Calculated properties

Q: What does HSE06 give for a neutral Ta-on-Cu antisite in TaIr2Cu (I4/mmm) (32-atom cell)?
A: The N(E) within ~0.4 eV of EF is 0.317 states/eV per atom.

Task: estimate the PBEsol+SOC result for the (010) AgCoF4 surface (#65) (3.6 Å film) (remark: not the ground state).
Answer: magnetic moment per atom 0.65 Bohr magnetons per atom

Q: What does GGA-PBEsol give for the (010) LaPd2Sn2 surface (#12) (10.2 Å film)?
A: The N(E) within ~0.2 eV of EF is 0.622 states/eV per atom.

Q: What does MACE-MPA-0 (machine-learned potential) give for Ge substituting for B (next to 2 P and 2 Sb) in B4P2AsSb (Pmm2) (1 in 16)?
A: The substitution energy is 1.03 eV.

Task: estimate the r²SCAN result for N_i⁰ in VNi3Se4 (#215) (32-atom cell, from the pure elements).
Answer: defect formation enthalpy ΔHf 0.99 eV

Task: estimate the GGA-PBEsol result for a (11-20)-oriented film of PdAuCuSn2 (about 9 Å thick (on the ordered crystal's own axes), with Bi for the outermost Sn).
Answer: theoretical electronic band gap 0.00 eV

Task: estimate the HSE06 result for a (10-11) film of VB2 (about 8 Å thick, with Ti for the outermost V).
Answer: N(E) within ~0.2 eV of EF 0.172 states/eV per atom

Q: What does HSE06 give for Mg6CdZnO8 (#12)?
A: The lattice parameter along the a axis is 19.94 Å, the b-axis lattice constant is 3.021 Å and the lattice parameter c is 5.245 Å.

Task: estimate the HSE06 result for the (100) Pd7InSb2 surface (#139) (8.0 Å film).
Answer: E_vac − EF 4.45 eV

Q: What does LDA give for Bi_Sn (next to 2 Ge and 2 Sn) in ordered Sn0.4Ge0.6 (#5) (1 in 12)?
A: The N(E) within ~0.4 eV of EF is 0.151 states/eV per atom.

Task: estimate the HSE06 result for Hf3Zr3C2P2 (#8).
Answer: theoretical electronic band gap 0.00 eV

Task: estimate the SevenNet-l3i5 (machine-learned potential) result for Ba2Au4AlGe3 (#115).
Answer: heat of formation -0.56 eV atom⁻¹

Q: What does GGA-PBEsol give for the (110) surface of Ca4PdIn (C2/c) (14.5 Å film)?
A: The E_vac − EF is 3.28 eV.

Q: What does r²SCANh give for a neutral In vacancy (next to 3 N and 1 P) in In2Al2NP3 (P3m1) (32-atom cell) (remark: doubtful: the moment doesn't fit the electron count, so bands are partly filled on this k-mesh)?
A: The theoretical largest energy gap near the Fermi level is 0.890 eV, the theoretical energy gap between occupied and unoccupied states is 0.000 eV, the net spin magnetisation per cell is 2 μ_B and the largest atomic spin magnetic moment is 0.499 μ_B.

Task: estimate the r²SCAN result for V_Zn⁰ (site 1 of 2) in Cd2ZnTe3 (#6) (24-atom cell).
Answer: theoretical largest energy gap near the Fermi level 1.346 eV and theoretical energy gap between occupied and unoccupied states 0.000 eV

Experimentally, CoC4N6 (Pnnm) has an ordered moment of 2.67 μB (for Co, neutron powder diffraction).
Q: What does r²SCAN+rVV10 give for CoC4N6 (#136)?
A: The largest atomic spin magnetic moment is 2.652 μ_B and the median of the optical transition energies is 6.820 eV.